Computed values

Q: What does DFT (PBEsol) give for MnS (space group R-3m)?
A: The average volume per atom is 15.9 Å3/atom.
In experiments on MnS (F-43m), the volume is 21.95 Å³/atom (diffraction).

Task: estimate the DFT (PBE) result for titanium dioxide-II (space group #60) (+1.5% biaxial strain in the (100) plane).
Answer: average volume per atom 10.7 Å3/atom
In the lab, unstrained TiO2 (P42/mnm) shows a volume of 10.41 Å³/atom (diffraction).

Q: What does PBE+D3 give for Ga1 H4 Li1 O4 (space group #10)?
A: The average volume per atom is 7.8 Å3/atom.

Q: What does DFT-LDA give for Al2 Bi1 O6 Sc1 (space group #146)?
A: The average volume per atom is 10.1 Å3/atom.

Q: What does DFT (r2SCAN) give for Si1 Ta1 (space group #62)?
A: The average volume per atom is 15.2 Å3/atom.

Task: estimate the PBE+D3(BJ) result for VWSe2Te2 (space group P3m1).
Answer: average volume per atom 21.6 Å3/atom

Q: What does revTPSS give for Cd1 Mn1 Se1 Te1 (space group #156)?
A: The average volume per atom is 23.7 Å3/atom.

Task: estimate the DFT (PBEsol) result for rock-salt titanium nitride (space group #225) (-0.75% biaxial strain in the (001) plane).
Answer: average volume per atom 9.2 Å3/atom
Measurements on unstrained TiN (Fm-3m) find a volume of 9.51 Å³/atom (diffraction).

Q: What does LDA+SOC give for AlB2-type ThAl2 (+1.2% uniaxial strain along [0001])?
A: The average volume per atom is 22.4 Å3/atom.
Measurements on unstrained ThAl2 (P6/mmm) find a volume of 23.13 Å³/atom (diffraction).

Q: What does DFT (PBEsol) give for TiVO4 (space group I-4m2) (started as Imm2)?
A: The average volume per atom is 10.9 Å3/atom.

Task: estimate the Stillinger-Weber (force field) result for Hg2Zn2S3Se (space group P3m1).
Answer: average volume per atom 22.9 Å3/atom

Q: What does DFT (PBE) give for Cu2 Hg1 Se4 Si1 (space group #82) (-1.6% biaxial strain in the (001) plane)?
A: The average volume per atom is 23.1 Å3/atom.

Q: What does DFT-LDA give for Ge3 Si1 (space group #160)?
A: The average volume per atom is 21.2 Å3/atom.

Q: What does DFT (PBE) give for Nb1 O5 Ta1 (space group #6)?
A: The average volume per atom is 14.1 Å3/atom.

Q: What does PET-OMat-S (machine-learned potential) give for Al1 As4 In5 P1 Sb1 (space group #6)?
A: The average volume per atom is 29.0 Å3/atom.

Q: What does MS2 give for Co1 Ge1 Si1 (space group #216)?
A: The average volume per atom is 13.4 Å3/atom.

Q: What does PET-OMAD-S (machine-learned potential) give for Nb1 Sc5 (space group #25)?
A: The average volume per atom is 21.8 Å3/atom.

Q: What does DFT (PBE) give for C1 N1 Sc2 (space group #123)?
A: The average volume per atom is 12.2 Å3/atom.

Q: What does DFT (PBE) give for Al1 As4 In5 P2 (space group #6) (-2.4% biaxial strain in the (001) plane)?
A: The average volume per atom is 26.5 Å3/atom.

Q: What does DFT-LDA give for Cd6 Se5 Te1 (space group #146) (-2% uniaxial strain along [0001])?
A: The average volume per atom is 28.0 Å3/atom.

Task: estimate the DFT (PBEsol) result for Si1 Sn7 (space group #8) (+0.75% biaxial strain in the (001) plane).
Answer: average volume per atom 33.0 Å3/atom

Q: What does DFT (PBE) give for B3 Co7 Tb2 (space group #191)?
A: The average volume per atom is 11.6 Å3/atom.

Q: What does PET-OMat-S+D3(BJ) (machine-learned potential) give for Co1 Nb1 Sn1 (space group #216) (-1.5% biaxial strain in the (001) plane)?
A: The average volume per atom is 16.9 Å3/atom.
Experiment gives unstrained Co1 Nb1 Sn1 (F-43m) a volume of 17.53 Å³/atom (diffraction).

Q: What does DFT (PBE) give for Mg2 Nb1 O6 Sc1 (space group #123)?
A: The average volume per atom is 12.8 Å3/atom.

Task: estimate the DFT (PBE) result for thallium chloride (space group #216).
Answer: average volume per atom 46.6 Å3/atom
In the lab, TlCl (Pm-3m) shows a volume of 29.68 Å³/atom (diffraction).

Q: What does EAM (force field) give for Co1 Ni1 Pd1 (space group #164)?
A: The average volume per atom is 12.5 Å3/atom.

Q: What does PET-MAD-S 1.6 (machine-learned potential) give for Hf1 Mo1 O5 (space group #5)?
A: The average volume per atom is 12.3 Å3/atom.

Task: estimate the DFT (PBE) result for Al4 As1 Ba2 P3 (space group #4) (-0.5% uniaxial strain along [100]).
Answer: average volume per atom 25.1 Å3/atom

Task: estimate the DFT (PBE) result for Mg6 Se8 Sn1 Zn1 (space group #12) (-3% biaxial strain in the (001) plane).
Answer: average volume per atom 20.8 Å3/atom

Task: estimate the SevenNet-l3i5 (machine-learned potential) result for As2 In2 Sc1 Ta1 (space group #22).
Answer: average volume per atom 19.6 Å3/atom

Task: estimate the PBE+D3 result for Ge2 N2 O1 (space group #44) (-3% uniaxial strain along [010]).
Answer: average volume per atom 13.7 Å3/atom
In experiments on unstrained Ge2 N2 O1 (Cmc21), the volume is 13.68 Å³/atom (diffraction).

Task: estimate the DFT (PBEsol) result for Fe7W (space group Im-3m).
Answer: average volume per atom 11.5 Å3/atom